DFT results

CoCrP2 (#11), iron at the cobalt position, with 25% iron by r2SCAN meta-GGA -> unit cell dimension a 5.169 Å, unit-cell parameter b 3.101 Å, unit cell dimension c 5.795 Å, average bond length at the dopant site (6 nearest neighbors) 2.286 Å, ΔV_atom/V_atom -0.151 %
tetragonal Ba2CaReO6 by r2SCAN meta-GGA -> unit cell dimension a 5.917 Å, unit cell dimension c 8.369 Å, density 6.766 g/cm3, average distance from each atom to its closest neighbor 2.156 Å, minimum distance between any two atoms 1.913 Å; vs expt.: a = 5.902, c = 8.383 Å (20 K, powder X-ray diffraction)
GeS (Amm2) by r2SCAN+rVV10 -> unit cell dimension a 3.581 Å, unit-cell parameter b 8.820 Å, unit cell dimension c 8.073 Å, density 4.091 g/cm3, average distance from each atom to its closest neighbor 2.396 Å, S–neighbour distance averaged over the 3 closest atoms 2.469 Å; vs expt.: GeS (amorphous): density = 3.31 g/cm³ (freshly precipitated powder)
TiCuAl5 (R3m), Sn substituting for Al (site 4 of 5), 1 in 20 by r2SCAN meta-GGA -> unit cell dimension a 2.836 Å, unit cell dimension c 47.66 Å, average bond length at the dopant site (12 nearest neighbors) 2.899 Å, ΔV_atom/V_atom 2.408 %
orthorhombic Cu2GeSe3 (#44), cadmium at the germanium position, 1 out of 5 by r2SCAN meta-GGA -> unit cell dimension a 3.935 Å, unit-cell parameter b 11.83 Å, unit cell dimension c 5.610 Å, average bond length at the dopant site (4 nearest neighbors) 2.621 Å, ΔV_atom/V_atom 0.878 %
Cd4Zn3Te7 (#160) by r2SCAN meta-GGA -> unit cell dimension a 4.493 Å, unit cell dimension c 77.65 Å
beta-MgMoO4, sodium at the magnesium position (site 1 of 2), 1 out of 8 by r2SCAN meta-GGA -> unit cell dimension a 10.16 Å, unit-cell parameter b 9.541 Å, unit cell dimension c 7.021 Å, average bond length at the dopant site (6 nearest neighbors) 2.314 Å, ΔV_atom/V_atom 0.941 %
CoPtSe4, gallium at the cobalt position in a sheet, 1 out of 6 by r2SCAN meta-GGA -> unit cell dimension a 3.549 Å, unit-cell parameter b 6.122 Å, thickness t measured between outermost atomic centres 2.893 Å, average bond length at the dopant site (6 nearest neighbors) 2.592 Å, ΔA_atom/A_atom 1.422 %
Ca3CuN2O (#123) by r2SCAN meta-GGA -> unit cell dimension a 3.492 Å, unit cell dimension c 8.530 Å, density 3.637 g/cm3, average distance from each atom to its closest neighbor 2.121 Å, minimum distance between any two atoms 1.794 Å
A15 Cr3Si, yttrium at the chromium position, 1 out of 24 by r2SCAN meta-GGA -> unit cell dimension a 4.537 Å, average bond length at the dopant site (14 nearest neighbors) 2.721 Å, ΔV_atom/V_atom 3.853 %
TiMnO4 (#119), iron at the manganese position, 1 out of 5 by r2SCAN meta-GGA -> unit cell dimension a 3.765 Å, unit cell dimension c 9.242 Å, average bond length at the dopant site (6 nearest neighbors) 1.911 Å, ΔV_atom/V_atom 0.338 %
Au2ZnAt4 (P-42m), Hg substituting for Zn, 1 in 4 by r2SCAN meta-GGA -> unit cell dimension a 6.596 Å, unit cell dimension c 6.203 Å, average bond length at the dopant site (4 nearest neighbors) 2.939 Å, ΔV_atom/V_atom 1.176 %
FeCo2PtNi4 (Pmmm) by DFT (PBEsol) -> unit cell dimension a 3.534 Å, unit-cell parameter b 3.597 Å, unit cell dimension c 7.026 Å
Y2SiSe (#166) by r2SCAN meta-GGA -> unit cell dimension a 4.110 Å, unit cell dimension c 20.43 Å, density 4.747 g/cm3, average distance from each atom to its closest neighbor 2.892 Å, minimum distance between any two atoms 2.862 Å
Ba2Pd6BAs (#12) by r2SCAN meta-GGA -> unit cell dimension a 10.46 Å, unit-cell parameter b 6.039 Å, unit cell dimension c 7.102 Å
In2Ga2P3As (#6) by r2SCAN meta-GGA -> unit cell dimension a 7.027 Å, unit-cell parameter b 4.046 Å, unit cell dimension c 13.46 Å